MnNPV (Cc, No. 9)
functional: MACE-MPA-0 (machine-learned potential)
bulk modulus: 126 GPa

AuSe₂Tl (I4̄m2, No. 119), +0.5% isotropic strain within the (001) plane
functional: PBEsol
calculated band gap: 0.00 eV

Mg2ZnO3 (P3m1), P3m1 order with 33% unlike pairs
functional: HSE06
calculated smallest direct gap: 3.747 eV

CdNSbSi (P3m1, No. 156), P = 0.5 GPa
functional: PBE+D3(BJ)
volume: 20.7 Å³/atom

alpha-Sn
functional: PET-MAD-S 1.6 (machine-learned potential)
shear modulus (Hill average): 19.09 GPa
Young's modulus (Hill average): 49.07 GPa
elastic constant C11: 54.59 GPa
elastic constant C12: 29.79 GPa
elastic constant C44: 25.50 GPa
Poisson's ratio (Hill average): 0.285
experiment: C11 70 GPa (inelastic neutron scattering data), C12 29 GPa (diamond), C44 36.2 GPa (gray tin); Sn (I41/amd): Young's modulus 55 GPa (polycrystal, rolled); Sn (tetragonal, I41/amd): shear modulus 18.4 GPa, Poisson's ratio 0.33 (298 K)

WMo3S8 (P-6m2), +1% biaxial strain in the (0001) plane
functional: HSE06@PBE
calculated band gap: 1.23 eV

Ag₆SiZn (Pmm2, No. 25), (001) biaxial strain, ε∥ = +2.25%, ε⊥ = 0
functional: PBE
mean distance to the nearest neighbour: 2.823 Å
shortest distance from Zn to its first shell of neighbours: 2.790 Å
longest distance from Zn to its first shell of neighbours: 3.043 Å

PdPtSi₂ (Pmn2₁, No. 31), uniaxial [100] strain of +0.5%
functional: PBEsol
longest distance from Pt to its first shell of neighbours: 2.891 Å
mean transverse strain: -0.195 %